{"formula": "Ge4SeS3", "sg": "P-1", "xc": "DD-RSH-CAM with spin-orbit coupling", "calculated DD-RSH-CAM minimum direct gap minus fundamental gap [eV]": 0.01}
{"formula": "La3IrCd3", "sg": "R-3", "case": "(10-10) facet", "xc": "r²SCAN", "specific surface energy [J/m²]": 0.80}
{"formula": "CaCu2Si", "sg": "Pnma", "case": "(101) facet", "xc": "RPBE", "energy of hydrogen adsorption with the revised Perdew–Burke–Ernzerhof (RPBE) functional [eV]": -0.26, "energy of adsorption of OH (GGA-RPBE) [eV]": -0.99, "ΔE(*H) − ΔE(*OH) (GGA-RPBE) [eV]": 0.73}
{"formula": "KNO2", "sg": "P2_1/c", "xc": "HSE", "calculated Eg [eV]": 4.49}
{"formula": "ordered Hf0.5Zr0.5Tc", "sg": "Fm-3m", "case": "(311) facet", "xc": "r²SCAN", "specific surface energy [J/m²]": 2.42}
{"formula": "Ag8Hg3Sn4WSe16", "sg": "P1", "case": "(111) surface", "xc": "r2SCAN+rVV10", "specific surface energy [J/m²]": 0.31}
{"formula": "Zr3ON", "sg": "C2/m", "case": "(131) facet", "xc": "r²SCAN", "work function Φ [eV]": 2.83}
{"formula": "LiBa3Ru2O9", "sg": "Cmcm", "xc": "r²SCAN", "incompressibility [GPa]": 92}
{"formula": "Gd7ScNb8O32", "sg": "C2", "xc": "r²SCAN", "remark": "the magnetic order is undecided", "maximum on-site magnetic moment [μ_B]": 6.88, "magnetisation μ0M [T]": 0.14, "energy advantage of parallel spin alignment over the best alternative arrangement [meV per magnetic atom]": -1}
{"formula": "Y3InO6", "sg": "R-3", "xc": "DD-r2SCANH with spin-orbit coupling", "DD-r2SCANH minimum direct gap minus fundamental gap [eV]": 0.16}
{"formula": "CaLu7Nb8C16", "sg": "P-1", "xc": "r²SCAN", "crystal density [g/cm3]": 9.06, "decomposition energy (negative if stable) [meV per atom]": 56, "energy of cohesion [eV per atom]": 7.02, "electronic DOS g(EF) [per eV per atom]": 0.16}
{"formula": "strontianite (SrCO3)", "observed": "volume = 12.95 Å³/atom (diffraction)", "xc": "r2SCAN+rVV10", "mean atomic volume [Å³/atom]": 12.7}
{"formula": "Ca6HfO8", "sg": "Fm-3m", "xc": "r²SCAN", "mean atomic volume [Å³/atom]": 14.4}
{"formula": "antiperovskite Sr3PbO", "xc": "r2SCAN+rVV10", "formation enthalpy [eV per atom]": -1.70}
{"formula": "ordered Mg0.75Zn0.25S", "sg": "P-43m", "xc": "HSE", "calculated minimum direct band gap [eV]": 4.16}
{"formula": "VMo12Si23", "sg": "P1", "case": "(1-10) facet", "xc": "r²SCAN", "specific surface energy [J/m²]": 1.95}
{"formula": "ScGaO3", "sg": "C2/m", "xc": "PBE0", "mean atomic volume [Å³/atom]": 11.8}
{"formula": "U2RhGa3", "sg": "P6_3/mmc", "xc": "r²SCAN", "average energy of a set of vacancies [eV]": 1.51}
{"formula": "Y31RhAg32", "sg": "Im-3m", "xc": "LDA", "net magnetic moment μ [μ_B/atom]": 0.00}
{"formula": "ZrVP", "sg": "Pnma", "xc": "r²SCAN", "rigidity modulus [GPa]": 115, "E-modulus [GPa]": 286}
{"formula": "ordered Ga0.5Al0.5Sb", "sg": "P-4m2", "xc": "HSE06+D3", "formation enthalpy [eV per atom]": -0.18}
{"formula": "Pb2MgO5", "sg": "Cmcm", "case": "Cu on Mg's site", "xc": "r2SCAN, against HSE06's band edges", "defect donor level below the conduction band edge [eV]": 0.10, "ionization energy of the deepest defect level, measured from the nearer band edge [eV]": 0.61}
{"formula": "Rb2Zr3Te6", "sg": "C2/m", "xc": "r2SCAN+rVV10", "crystal density [g/cm3]": 5.27, "decomposition energy (negative if stable) [meV per atom]": -9, "energy of cohesion [eV per atom]": 4.32, "electronic DOS g(EF) [per eV per atom]": 0.48}
{"formula": "LiNd4Se5", "sg": "I4/m", "xc": "r²SCAN", "mean atomic volume [Å³/atom]": 25.9}
{"formula": "PbGe7", "sg": "P-43m", "case": "(311) facet", "xc": "r²SCAN", "specific surface energy [J/m²]": 0.82}
{"formula": "NbRhP", "sg": "Pnma", "xc": "r2SCAN+rVV10", "formation enthalpy [eV per atom]": -0.99}
{"formula": "MnPd14Sb", "sg": "P4/mmm", "xc": "r²SCAN", "mean atomic volume [Å³/atom]": 15.2}
{"formula": "Sc2Te", "sg": "Pnma", "xc": "r2SCAN+rVV10", "net magnetic moment μ [μ_B/atom]": 0.00}
{"formula": "CaNi3", "sg": "R-3m", "case": "(01-12) facet", "xc": "r²SCAN", "specific surface energy [J/m²]": 1.51}
{"formula": "luzonite-type In0.25Ga0.75P", "sg": "P-43m", "xc": "r2SCAN+rVV10", "crystal density [g/cm3]": 4.35, "decomposition energy (negative if stable) [meV per atom]": 24, "energy of cohesion [eV per atom]": 3.69}
{"formula": "Lu2Cu2Sn", "sg": "P4/mbm", "case": "(201) facet", "xc": "the study of adsorption in HSE06+D4 (starting from r2SCAN's structures)", "E_ads(H) from HSE06+D4 [eV]": -0.92, "E_ads(N) from HSE06+D4 [eV]": -1.58, "HSE06-D4 adsorption energy of H relative to that of N [eV]": 0.65}
{"formula": "Zn3BeTe4", "sg": "I-42m", "case": "(110) facet, against: water", "xc": "band alignment (HSE06, as a correction to r2SCAN+rVV10)", "height of the HSE06 conduction band edge above the water reduction level at pH 7 [eV]": 1.17, "VBM offset below the O₂/H₂O redox level at pH 7 (HSE06) [eV]": 0.39, "lesser of the H₂ and O₂ evolution margins in neutral water at the lowest-energy facet with the HSE06 hybrid functional [eV]": 0.39}